With phonons alone in PBEsol, with the spins held in order, at 300 K, we obtain for cubic Ni3Cu (Pm-3m) a mean free path of conduction electrons at 300 K limited by lattice vibrations alone of 50.9 nm and a resistivity due to electron-phonon scattering at 300 K of 2.35 uOhm cm.
Calculations on MnPt5 (Cmmm) with phonons alone in PBEsol, with the spins held in order, at 300 K yield a mean free path of conduction electrons at 300 K limited by lattice vibrations alone of 9.0 nm and a resistivity due to electron-phonon scattering at 300 K of 10.89 uOhm cm.
With phonons alone in PBEsol, with the spins held in order, at 300 K, we obtain for Heusler-type Mn3Si a mean free path of conduction electrons at 300 K limited by lattice vibrations alone of 10.1 nm and a resistivity due to electron-phonon scattering at 300 K of 40.12 uOhm cm. When it is measured, the resistivity is 160 μΩ cm (single crystal, 300 K, four-probe).
With phonons alone in PBEsol, with the spins held in order, at 300 K, we obtain for orthorhombic MnCo3 (Cmmm) a mean free path of conduction electrons at 300 K limited by lattice vibrations alone of 11.1 nm and a resistivity due to electron-phonon scattering at 300 K of 19.18 uOhm cm.
With phonons alone in PBEsol, with the spins held in order, at 300 K, we obtain for orthorhombic FeNi2Pt (Cmcm) a mean free path of conduction electrons at 300 K limited by lattice vibrations alone of 44.2 nm and a resistivity due to electron-phonon scattering at 300 K of 3.77 uOhm cm.
With phonons alone in PBEsol, with the spins held in order, at 300 K, we obtain for orthorhombic ordered FeGa0.25Al0.75 (Pmmm) a mean free path of conduction electrons at 300 K limited by lattice vibrations alone of 4.8 nm and a resistivity due to electron-phonon scattering at 300 K of 45.38 uOhm cm.
Calculations on Mn6AlSi (P4/mmm) with phonons alone in PBEsol, with the spins held in order, at 300 K (remark: relaxed again to a volume 9% smaller than its try's) yield a mean free path of conduction electrons at 300 K limited by lattice vibrations alone of 3.5 nm and a resistivity due to electron-phonon scattering at 300 K of 46.27 uOhm cm.
Calculations on Cr23C6-type Fe23B6 (Fm-3m) with phonons alone in PBEsol, with the spins held in order, at 300 K yield a mean free path of conduction electrons at 300 K limited by lattice vibrations alone of 2.6 nm and a resistivity due to electron-phonon scattering at 300 K of 105.29 uOhm cm.